DFT results

[SOGGA11] tetragonal NbAs [I4₁md] (remark: without LO-TO splitting): maximum zone-center phonon frequency (no LO-TO splitting) = 256 1/cm [expt.: highest zone-centre phonon 275 cm⁻¹ (body-centred tetragonal, non-centrosymmetric (C4v), single crystal, 300 K, Raman spectroscopy)]
[DFT-r2SCAN] trigonal RbZnInBr₆ [P312] (remark: without LO-TO splitting): maximum zone-center phonon frequency (no LO-TO splitting) = 196 1/cm
[rVV10] rhombohedral YHBrI [R3m] (remark: without LO-TO splitting): maximum zone-center phonon frequency (no LO-TO splitting) = 981 1/cm
[DFT (LDA)] black P [Cmce], -2.25% uniaxial strain along [100], other dimensions held (remark: without LO-TO splitting): maximum zone-center phonon frequency (no LO-TO splitting) = 482 1/cm [expt.: unstrained P (orthorhombic A17 black phosphorus, Cmce): highest zone-centre phonon 467 cm⁻¹ (Raman)]
[DFT-PBEsol] tetragonal MgTiPdIn [P4mm] (remark: without LO-TO splitting): maximum zone-center phonon frequency (no LO-TO splitting) = 253 1/cm
[PET-OMAD-S (machine-learned potential)] Ta4Au [I4/m], -1% biaxial strain in the (110) plane (remark: without LO-TO splitting): maximum zone-center phonon frequency (no LO-TO splitting) = 171 1/cm
[DFT-PBEsol] rhombohedral Cs₄BeAs₂ [R-3m] (remark: without LO-TO splitting): maximum zone-center phonon frequency (no LO-TO splitting) = 768 1/cm
[DFT-PBEsol] triclinic In₂AlGaSe₄ [P1], under biaxial strain of +0.8% in the (001) plane (remark: without LO-TO splitting): maximum zone-center phonon frequency (no LO-TO splitting) = 368 1/cm
[DFT-r2SCAN] rhombohedral SnGe₄ [R3m], under 6 GPa (remark: without LO-TO splitting): maximum zone-center phonon frequency (no LO-TO splitting) = 306 1/cm
[PBE0] Al3B2As5 [Imm2] (remark: without LO-TO splitting): maximum zone-center phonon frequency (no LO-TO splitting) = 622 1/cm
[DFT-PBEsol] monoclinic Sc₆P₃TeSe₂ [C2/m] (remark: without LO-TO splitting): maximum zone-center phonon frequency (no LO-TO splitting) = 373 1/cm
[DFT-r2SCAN] orthorhombic LuCoC₂ [Amm2] (remark: doubtful: the differences between the cells may be largely numerical noise or rounding; without LO-TO splitting): maximum zone-center phonon frequency (no LO-TO splitting) = 1331 1/cm